1. chalcopyrite ZnGeAs2, [100] axis strained uniaxially by -3%: GGA-PBEsol lowest zone-center optical phonon frequency (negative if imaginary) 64.86 cm^-1
2. SrO2 (space group C2/c): AM05 volume per atom 15.2 Å³/atom [experiment: SrO2 (I4/mmm): volume = 13.76 Å³/atom (diffraction)]